DFT results

NaSbTe2 [P3m1] / HSE06@PBE / calculated lowest direct bandgap: 0.682 eV; vs observed: NaSbTe2 (alloy, Fm-3m): band gap 0.47 eV
Cd2HgS2Se [Cm], (010)-oriented surface, film 6.2 angstroms in thickness / r2SCAN / calculated E_gap: 1.69 eV
Li2MnO2 [P-3m1], (0001)-oriented surface, film 15.7 angstroms in thickness / PBE / electron affinity: 1.34 eV
TaNbN2 [Cm], neutral Ta vacancy (3-fold site), 24-atom cell / PBE / average outward displacement of the defect's nearest neighbors: 0.080 Å / displacement d_max of the most displaced host atom: 0.093 Å
Mg2Zn3O5 [R3m], N substituting for O (site 4 of 5), 20% N / PBE / total magnetic moment per cell: 0.952 Bohr magnetons / highest spin magnetic moment among all atomic sites: 0.603 Bohr magnetons
NaSr3IrO6 [R-3c] / LDA / total magnetic moment per atom: 0.12 Bohr magnetons per atom
TiRuRhAl [P4mm] / r2SCAN / lattice parameter a: 3.049 Å / unit-cell edge length c: 5.985 Å / calculated density: 8.321 g cm⁻³ / mean nearest-neighbour (NN) spacing: 2.607 Å / average distance between Rh and its 14 nearest neighbours: 2.809 Å
ordered Sn0.5Ge0.5O2 [P21/c], (010)-oriented surface, film 9.8 angstroms in thickness / PBE / E_vac − E_VBM: 7.54 eV